With r2SCAN, we obtain for monoclinic BCs3OS2 in Pm, no. 6 a mean nearest-neighbor distance d_NN(O) of 1.327 Å and a mean nearest-neighbor distance d_NN(S) of 1.889 Å.
With TM, we obtain for hexagonal Au5Mn in P-62m, no. 189 (under an applied pressure of 9 GPa) an atomic volume of 15.9 Å³ per atom.
With MACE-MPA-0 (machine-learned potential), we obtain for SnCd2ZnO4 in Imma a B_0 of 82 GPa.
With M06-2X, we obtain for Hg6S2SeTe3 in P3m1 a calculated E_g of 1.71 eV.
Calculations on tetragonal As3CsMg4 in P4/mmm, no. 123 with PET-OMAD-S (machine-learned potential) yield a G_H of 18.39 GPa, a Hill-averaged Young's modulus of 45.41 GPa, an elastic stiffness constant C11 of 71.52 GPa, an elastic stiffness constant C12 of 18.85 GPa, an elastic stiffness constant C13 of 13.74 GPa and an elastic stiffness constant C33 of 35.99 GPa.
With PBEsol, we obtain for Sn6Si3Ge in R3m (remark: without LO-TO splitting) a highest Γ-point phonon frequency of 355 cm^-1.
Calculations on orthorhombic Al2NP in Pmn2_1, no. 31 (under biaxial strain of +3% in the (001) plane, other dimensions fixed) with GW (G0W0 from r²SCAN) yield a calculated smallest direct gap of 1.369 eV.
With r2SCAN, we obtain for tetragonal MnNb2Rh3 in P4/mmm, no. 123 (remark: not the ground state) an atomic volume of 15.2 Å³ per atom.
With r²SCAN+rVV10, we obtain for RuAlCl6 in R-3m (+1% uniaxial strain along [0001]) (remark: not the ground state) a net magnetic moment μ of 0.00 Bohr magnetons per atom.
Calculations on tetragonal ordered Sr0.5Ca0.5O in P4/mmm, no. 123 with rigid-ion Morse (force field) yield an atomic volume of 15.3 Å³ per atom.
With SevenNet-0 (machine-learned potential), we obtain for rhombohedral strontium metaplumbate (SrPbO3) in R-3, no. 148 a minimum optical phonon frequency ω_min at the Γ point (imaginary modes negative) of 90.95 cm^-1.
Calculations on InGa2AlAs4 in Pmm2 with SevenNet-0 (machine-learned potential) yield an atomic volume of 25.1 Å³ per atom.
Calculations on monoclinic Mg2O4V in C2/m, no. 12 with HISS yield a calculated E_g of 4.46 eV.
With r2SCAN, we obtain for rhombohedral PbSSeSn in R3m, no. 160 (under an applied pressure of 1.5 GPa) an atomic volume of 26.3 Å³ per atom.
Calculations on orthorhombic Br4CsCu2Li in I222, no. 23 (+0.5% [100] uniaxial strain) with PBEsol yield a calculated E_g of 2.31 eV.
Calculations on hexagonal AlSiZn3 in P6_3mc, no. 186 with r2SCAN (remark: doubtful: the k-mesh, or the interpolation on it, may be too coarse) yield a density of states within about 0.2 eV of the Fermi energy of 0.238 states/eV per atom.
Calculations on tetragonal AgGe2LiSr in I-4m2, no. 119 with PET-OMat-S (machine-learned potential) yield a minimum optical phonon frequency ω_min at the Γ point (imaginary modes negative) of 87.42 cm^-1.
With r²SCAN-L, we obtain for tetragonal IrMo2Rh in P4/mmm, no. 123 (biaxial ε_∥ = +1.6%, (001) plane) an atomic volume of 15.1 Å³ per atom.
Calculations on rhombohedral AlBGa4N6 in R3, no. 146 with PET-OMAD-S (machine-learned potential) yield a B_0 of 206 GPa.
When unstrained InN (P63mc) is measured, the volume is 15.39 Å³/atom (diffraction). Calculations on cubic indium(III) nitride (InN) in F-43m, no. 216 (biaxial ε_∥ = -1.6%, (001) plane) with GFN1-xTB (tight binding) yield an atomic volume of 17.2 Å³ per atom.
With HSE06, we obtain for Rb2SnH6 in Fm-3m a calculated smallest direct gap of 2.829 eV.
Calculations on trigonal ordered In0.5Ga0.5As in P3m1, no. 156 with AM05 yield a formation energy per atom of -0.23 eV/atom.
Calculations on Ba3La4O9 in R3 with r2SCAN yield a one-third of the trace of the high-frequency dielectric tensor of 3.965, an isotropically averaged refractive index n(λ → ∞) of 1.991 and an optical anisotropy Δn (n_e − n_o) of -0.014.
With PBEsol+DMFT, we obtain for Pd6HfSn in Fm-3m a largest persistent d-electron local moment in the paramagnet of 0.014 μB, a maximum instantaneous local moment of a d shell of 0.698 μB and a mass enhancement m*/m of 1.016.